{"formula": "Pb2SnSe3", "sg": "#139", "case": "at a pressure of 1 GPa", "xc": "GGA-PBE", "V/N [Å^3/atom]": 28.6}
{"formula": "B2 NiAl", "sg": "Pm-3m", "xc": "GGA-PBEsol", "V/N [Å^3/atom]": 11.7, "experiment": "volume = 11.96 Å³/atom (diffraction)"}
{"formula": "Cu3PAs", "sg": "#187", "case": "at a pressure of 2 GPa", "xc": "GGA-PBE", "V/N [Å^3/atom]": 17.5}
{"formula": "Co2NiSi6", "sg": "#164", "case": "under uniaxial strain of +2.4% in the [0001] direction", "xc": "GFN1-xTB (tight binding)", "V/N [Å^3/atom]": 14.1}
{"formula": "LiMgF3", "sg": "#221", "xc": "SevenNet-l3i5 (machine-learned potential)", "V/N [Å^3/atom]": 11.9}
{"formula": "MnFeCoNi", "sg": "#25", "xc": "PET-OMat-S (machine-learned potential)", "V/N [Å^3/atom]": 10.7}
{"formula": "ordered Hf0.8Zr0.2N", "sg": "#71", "xc": "GGA-PBEsol", "V/N [Å^3/atom]": 11.4}
{"formula": "cubic strontium zirconate", "xc": "RPBE", "V/N [Å^3/atom]": 14.9, "experiment": "SrZrO3 (Pnma): volume = 13.79 Å³/atom (diffraction)"}
{"formula": "YPb2", "sg": "#64", "xc": "SevenNet-0 (machine-learned potential)", "V/N [Å^3/atom]": 29.7, "experiment": "YPb2 (Cmcm): volume = 27.77 Å³/atom (diffraction)"}
{"formula": "tantalum phosphide", "sg": "#109", "xc": "GGA-PBE", "V/N [Å^3/atom]": 15.9}
{"formula": "SnSi2O6", "sg": "C222", "case": "at 2 GPa", "xc": "GGA-PBE", "V/N [Å^3/atom]": 16.0}
{"formula": "SnMoO4F2", "sg": "#47", "case": "at a pressure of 4 GPa", "xc": "GGA-PBE", "V/N [Å^3/atom]": 15.2}
{"formula": "B20 PtAl", "sg": "P213", "case": "at 3 GPa", "xc": "r²SCAN", "V/N [Å^3/atom]": 14.3}
{"formula": "Ni4Cd3Si3", "sg": "#6", "case": "biaxial ε∥ = +2.4%, (100) plane", "xc": "GGA-PBEsol", "V/N [Å^3/atom]": 14.8}
{"formula": "ordered Sn0.5Ge0.5Te", "sg": "#123", "xc": "SCAN", "V/N [Å^3/atom]": 28.9}
{"formula": "Mg4As2S", "sg": "#187", "xc": "GGA-PBEsol", "V/N [Å^3/atom]": 26.0}